We ran optB88-vdW on ZnHfO3 (R3c) (shear strain of +3% between the [11-20] and [0001] directions) and found that its electron effective mass is 0.40 m_e. When PtCuAl4 (P4/mmm) is calculated with TPSS (remark: doubtful: it includes the strain energy of another functional's geometry), the formation energy is -0.28 eV/atom. We ran DFT (PBEsol) on RhCo (P-6m2) ((10-10) plane strained biaxially by -1.2%) and found that its volume is 12.1 Å³/atom. When Fe3CoNi8 (P2/m) (uniaxial [001] strain of +1.5%) is calculated with r2SCAN meta-GGA, the density of states within about 0.4 eV of the Fermi level is 0.563 states/eV per atom, the spin polarisation near the Fermi level is -48.13 % and the largest spin moment on one atom is 3.203 μB. We ran DFT-LDA on CrGaS2Cl2 (Pmm2) (remark: doubtful: it includes the strain energy of another functional's geometry) and found that its formation energy is -1.00 eV/atom. We ran DFT (PBEsol) on RbLiAu2 (P4/mmm) (at 2 GPa) and found that its lattice constant a is 3.240 Å, its lattice constant c is 7.802 Å, its density is 9.863 g/cm³, its mean distance to the nearest neighbour is 2.832 Å, its shortest distance from Au to its first shell of neighbours is 2.696 Å and its longest distance from Au to its first shell of neighbours is 2.842 Å. When WMoSe4 (P-3m1) is calculated with DFT-LDA, the calculated band gap is 0.81 eV. Experiment gives Mo0.5W0.5Se2 (monolayer, P63/mmc) an optical gap of 1.57 eV (monolayer, 300 K, photoluminescence). We ran GFN1-xTB (tight binding) on GeSi5C6 (P3m1) and found that its electron effective mass is 0.69 m_e. When Ti2MnCo (P4/mmm) is calculated with SevenNet-l3i5 (machine-learned potential), the volume is 13.2 Å³/atom. When a sheet of WS2 (+0.75% biaxial strain in its plane) is calculated with HSE06 hybrid DFT, the calculated smallest direct gap is 2.349 eV. When arsenopyrite-type cobalt diantimonide is calculated with DFT (PBE), the volume is 20.4 Å³/atom. When ordered GaP0.5As0.25Sb0.25 (I-4) is calculated with PET-MAD-S 1.6+D3(BJ) (machine-learned potential), the formation energy is -0.39 eV/atom.